Calculated properties

wurtzite tin monocarbide; GGA-PBEsol; density: 6.823 g/cm³; mean distance to the nearest neighbour: 2.176 Å; lattice constant a: 3.554 Å; lattice constant c: 5.818 Å; mean distance from the Sn site to its 4 nearest neighbours: 2.178 Å
rhombohedral Ti3VWC5 (R3m); r²SCAN; energy of formation: -0.76 eV/atom
monoclinic ordered PdPtGe0.5Si1.5 (Pm), lattice parameters set to Ni2Pt2GeSi3 values; r²SCAN; density of states within about 0.2 eV of the Fermi level: 0.206 states/eV per atom
tetragonal NaTaSO2 (P4/mmm), +1% (110) biaxial strain; MACE-MPA-0+D3(BJ) (machine-learned potential); volume: 15.7 Å³/atom
tetragonal Mg2CdSnO4 (P4mm); rev-vdW-DF2; theoretical band gap: 0.30 eV
HfTiO4 (P21/c); GGA-PBEsol; energy relative to the P4/mmm structure: -137.3 meV/atom
MgZnW2O8 (P2); optB88-vdW (remark: doubtful); hole mass (harmonic mean over directions): 2.286 m_e
hexagonal Zr3Cu4Ge2 (P-62m), uniaxial [1-100] strain of +1%; PET-MAD-S 1.6 (machine-learned potential); volume: 15.8 Å³/atom
monoclinic Sb2PAsS6 (Cm); GGA-PBE (remark: doubtful: it includes the strain energy of another functional's geometry); energy of formation: -0.15 eV/atom
demicheleite-(Br) (bismuth thiobromide); PET-OMAD-S+D3(BJ) (machine-learned potential); volume: 24.8 Å³/atom; vs lab value: volume 26.00 Å³/atom (diffraction)
orthorhombic CrBiO4 (Cmcm); SevenNet-0 (machine-learned potential); lowest optical phonon at the zone centre (negative if imaginary): -142.7 cm⁻¹
tetragonal ordered ZnS0.5Se0.5 (P-4m2); revPBE; mean electron mass: 0.13 m_e
ordered VS1.5Se0.5, free-standing 2D crystal, +4% in-plane biaxial strain; HSEsol (remark: doubtful: this k-mesh is coarse for a metal); electron affinity: 6.21 eV
FeMgO2 (C2/m); GGA-PBEsol (remark: not the ground state; doubtful); density of states within about 0.4 eV of the Fermi level: 0.589 states/eV per atom
monoclinic ZrW2N3 (C2/m); WC (remark: doubtful: it includes the strain energy of another functional's geometry); energy of formation: -0.63 eV/atom
tetragonal ordered Hf0.5Ti0.5Se2 (I41/amd); MACE-MPA-0+D3(BJ) (machine-learned potential); volume: 25.8 Å³/atom